Computed values

Crystal, Space group, Case, Theory, Remark, Result, experiment
SrMg₂Ag₂Sn₂, R3̄m, -, MACE-MPA-0 (machine-learned potential), -, elastic tensor component C44 18.37 GPa; Poisson's ratio (Hill) 0.297; polycrystalline P-wave velocity 3.300 km s⁻¹; transverse sound velocity v_t of the polycrystalline aggregate 1.772 km s⁻¹; Θ_D (elastic) 202.0 K, -
La2Zn3Ge, Pmm2, "Hg substituting for Zn (next to 2 Ge and 1 Zn), 1 in 12", LDA, doubtful: it includes the strain energy of another functional's geometry, substitutional energy -0.13 eV, -
SrYAuSe₃, Cmcm, "P_Se (6-fold site), sublattice concentration 1/18", PBEsol, doubtful, total spin moment m_s of the cell 0.250 μ_B; highest spin magnetic moment among all atomic sites 0.058 μ_B, -
K2IrF6, P-3m1, "neutral H interstitial, 27-atom cell, from the pure elements", HSE06, doubtful: it includes the strain energy of another functional's geometry, defect formation energy -0.07 eV, -
TiCoAl, I4mm, "(100) surface, 4.2 Å film", PBEsol, -, DOS near E_F (about ±0.2 eV) 0.955 states/eV per atom; electron spin polarization in an energy window around E_F -16.27 %; highest spin magnetic moment among all atomic sites 0.937 μ_B, -
Rb₂Pt₃Se₄, Fmmm, -, SevenNet-0 (machine-learned potential), -, formation enthalpy -0.70 eV/atom, -
RuPt3, -, "(110) film, about 10 Å thick ({100} on the underlying cubic axes), with Pd for the outermost Pt", r2SCAN, -, net magnetic moment μ 0.22 Bohr magnetons per atom, -
Ti₃CrC₄, R3̄m, -, r2SCAN, -, DOS near E_F (about ±0.4 eV) 0.314 states/eV per atom; electron spin polarization in an energy window around E_F 50.65 %; highest spin magnetic moment among all atomic sites 1.840 μ_B, -
CaCO3, P-1, "neutral C interstitial, 30-atom cell, from the pure elements", r2SCAN, -, defect formation energy 4.06 eV, -
AgCd₂GaSe₄, I4̄2m, -, RS-DDH, -, theoretical widest band gap in the vicinity of the Fermi level 1.481 eV; theoretical gap between the highest occupied and lowest unoccupied levels 1.481 eV, "AgCd2GaSe4 (phase not stated): band gap = 1.7 eV (293 K, approximate value)"
Pd₄NiPt₄, I4/mmm, -, HISS, -, net magnetic moment μ 0.57 Bohr magnetons per atom, -
CaNi₄O₈, R3̄m, "Au_Ni (site 1 of 2), sublattice concentration 1/8", LDA, doubtful: it includes the strain energy of another functional's geometry, substitutional energy 4.72 eV, -
WTiO4, Pmc21, -, PBEsol, -, lowest zone-center optical phonon frequency (negative if imaginary) 48.81 cm^-1, -
SrCu, Pnma, "neutral V_Cu (site 1 of 2), Cu-rich limit, 32-atom supercell", r²SCAN+SOC, doubtful: it includes the strain energy of another functional's geometry, defect formation energy 0.38 eV, -
TiV₅W₂, I4/mmm, "Hf_Ti, sublattice concentration 1/4", rev-vdW-DF2, -, DOS near E_F (about ±0.4 eV) 1.414 states/eV per atom, -
Ni₇Cu₅, Pmm2, -, r2SCAN, -, a 2.478 Å; cell parameter along the b axis 7.472 Å; lattice parameter c 7.033 Å; mass density 9.291 g/cc; mean NN distance 2.450 Å; average distance from Cu to its 12 nearest neighbors 2.496 Å, -
Co₄Pd₄PtNi₄, I4/m, -, EAM (force field), -, elastic tensor component C44 82.73 GPa; largest normal-mode wavenumber at the simulation cell's Brillouin-zone center 254.6 cm^-1; mixing enthalpy with respect to I4/m Co₄Pt₅Ni₄ and I4/m Co₄Pd₅Ni₄ 22.93 meV/atom; Poisson's ratio (Hill) 0.367; polycrystalline P-wave velocity 4.729 km s⁻¹; transverse sound velocity v_t of the polycrystalline aggregate 2.165 km s⁻¹, -
La₃GeS₂(112̄0) surface, P3̄m1, thickness t = 10.6 Å, r2SCAN, -, DOS near E_F (about ±0.2 eV) 0.364 states/eV per atom, -
InGa₂P₂Sb(010) surface, Imm2, thickness t = 8.2 Å, PBEsol, -, E_surf 0.64 J/m2, -
Hf₅IrNi₂, Fmmm, "neutral V_Ir, supercell size: 32 atoms", PBEsol, -, DOS near E_F (about ±0.4 eV) 1.042 states/eV per atom, -
alpha-As2Te3, C2/m, "Ga substituting for As (6-fold site), 1 in 12", MACE-MPA-0 (machine-learned potential), doubtful: it includes the strain energy of another functional's geometry, substitutional energy -0.39 eV, -
ScCuOS(100) surface, P4/nmm, thickness t = 3.6 Å, HSE06, -, electron affinity χ 2.74 eV, -
Ba₃Hf₃As₂P₄, P1̄, -, PET-OMat-S (machine-learned potential), -, polycrystalline shear modulus in the Voigt-Reuss-Hill approximation 41.91 GPa; isotropic Young's modulus in the Voigt–Reuss–Hill (VRH) scheme 104.6 GPa; largest normal-mode wavenumber at the simulation cell's Brillouin-zone center 298.2 cm^-1; mixing enthalpy with respect to R3̄m BaHfAs₂ and R3̄m BaHfP₂ 1.909 meV/atom; Poisson's ratio (Hill) 0.248; polycrystalline P-wave velocity 4.343 km s⁻¹, -
Pd3In, Pm-3m, "Au substituting for In, 1 in 8", BEEF-vdW, -, DOS near E_F (about ±0.4 eV) 0.791 states/eV per atom, -
orthorhombic PtSi, Pnma, -, rMS-RPBEl, -, formation enthalpy -0.69 eV/atom, formation enthalpy = -120 kJ/mol (298.15 K)
ordered GaTe₀.₃₇₅Se₀.₆₂₅, P3m1, "Sb_Se (site 5 of 5), 6.67% Sb doping", LDA, -, theoretical gap between the highest occupied and lowest unoccupied levels 0.000 eV, -
Y₂Sc₁₂In₂SiN₁₅, P1̄, -, r2SCAN, -, a 5.677 Å; cell parameter along the b axis 8.682 Å; lattice parameter c 8.705 Å, -
LaYAl2, Fm-3m, "Ni substituting for Al, 1 in 16", PBEsol, doubtful, substitutional energy 0.90 eV, -
ScHfTaO₆(100) surface, P4₂nm, thickness t = 4.8 Å, HSEsol, -, theoretical minimum direct band gap 5.614 eV, -
Ga₅AlPSb₅, P1, "Se_Sb (site 5 of 5), sublattice concentration 1/10", r²SCAN+SOC, doubtful: it includes the strain energy of another functional's geometry, substitutional energy -0.32 eV, -
CsMgTlCl6, P312, "(11-20) surface, 13.3 Å film", PBEsol, -, electron affinity χ 5.26 eV, -
Na₂MgSnSe₄, I4̄, "Li_Na (site 1 of 2), sublattice concentration 1/8", PBEsol, -, a 6.822 Å; lattice parameter c 9.672 Å; average distance from the dopant site to its 4 nearest neighbors 2.605 Å; ΔV/V (per-atom volumes) -1.831 %, -